With SevenNet-0 (machine-learned potential), we obtain for chalcopyrite AgGaSe2 (space group I-42d) a volume per atom of 25.8 Å³ per atom. Measurements on it find a volume of 24.42 Å³/atom (diffraction).
Calculations on wurtzite HgS with LDA yield a volume per atom of 24.8 Å³ per atom. In experiments on HgS (F-43m), the volume is 25.05 Å³/atom (diffraction).
With PBE+D3(BJ), we obtain for ordered Zn2PI0.5Br0.5 (space group P3m1, No. 156) (1/1 SL) a volume per atom of 24.3 Å³ per atom.
Calculations on ordered Na0.5Li0.5BiTe2 (space group I-4m2, No. 119) (1/1 SL) with GGA-PBEsol yield a volume per atom of 30.2 Å³ per atom.
Calculations on SnPbSi2CGe3 (space group Pm, No. 6) (2/2 SL) with MACE-MPA-0 (machine-learned potential) yield a volume per atom of 22.8 Å³ per atom.
With MACE-MPA-0 (machine-learned potential), we obtain for PtAu (space group Cmme) (4 + 4 superlattice) a volume per atom of 17.0 Å³ per atom.
Calculations on fcc Pt with r²SCAN yield a volume per atom of 15.3 Å³ per atom. As measured, it has a volume of 15.08 Å³/atom (diffraction).
Calculations on Ba3PBi (space group P63/mmc, No. 194) with PBE+D4 yield a volume per atom of 41.5 Å³ per atom.
With PET-MAD-S 1.6 (machine-learned potential), we obtain for ZrMoN2 (space group P-6m2, No. 187) a volume per atom of 10.8 Å³ per atom.
With BLYP, we obtain for rocksalt AgCl (space group Fm-3m, No. 225) a volume per atom of 23.8 Å³ per atom. In experiments on AgCl (Fm-3m), the volume is 21.33 Å³/atom (diffraction).
Calculations on beta-W-type InNb3 with PET-MAD-S 1.6 (machine-learned potential) yield a volume per atom of 18.8 Å³ per atom. Measurements on it find a volume of 18.64 Å³/atom (diffraction).
Calculations on ordered Cd0.25Hg0.25Zn0.5S0.5Se0.5 (space group P3m1, No. 156) (1/1 SL) with LDA yield a volume per atom of 23.1 Å³ per atom.
With GGA-PBEsol, we obtain for Ge2SiCAs4O2 (space group P1, No. 1) (1/1 SL) a volume per atom of 18.4 Å³ per atom.
With GGA-PBEsol, we obtain for Zr2CN (space group P4/nmm, No. 129) a volume per atom of 12.3 Å³ per atom.
Calculations on HfZrCN (space group P-6m2) (2 + 2 superlattice) with GGA-PBE yield a volume per atom of 12.4 Å³ per atom.
With r²SCAN, we obtain for La2BiO2 (space group I4/mmm, No. 139) a volume per atom of 23.6 Å³ per atom.
Calculations on InAlN2 (space group Pmc21) with GGA-PBEsol yield a volume per atom of 12.8 Å³ per atom.
With MACE-MPA-0 (machine-learned potential), we obtain for ordered PbS0.25Se0.25Te0.5 (space group Pm, No. 6) a volume per atom of 32.7 Å³ per atom.
With PET-OMAD-S (machine-learned potential), we obtain for SrLaGe4 (space group P6/mmm) (2 + 2 superlattice) a volume per atom of 24.1 Å³ per atom.
Calculations on GaAl2PAs2 (space group Imm2, No. 44) with PET-OMAD-S (machine-learned potential) yield a volume per atom of 22.0 Å³ per atom.
With GGA-PBEsol, we obtain for ordered Al0.5Ga0.5P (space group P-4m2, No. 115) (1/1 SL) a volume per atom of 20.6 Å³ per atom.
Calculations on ZrNbN2 (space group C2/m, No. 12) with AM05 yield a volume per atom of 11.1 Å³ per atom.
Calculations on SrSe2 (space group I4/mmm, No. 139) with GGA-PBEsol yield a volume per atom of 28.5 Å³ per atom.
With GGA-PBE, we obtain for ordered In0.5Al0.5Sb (space group R3m, No. 160) a volume per atom of 33.2 Å³ per atom.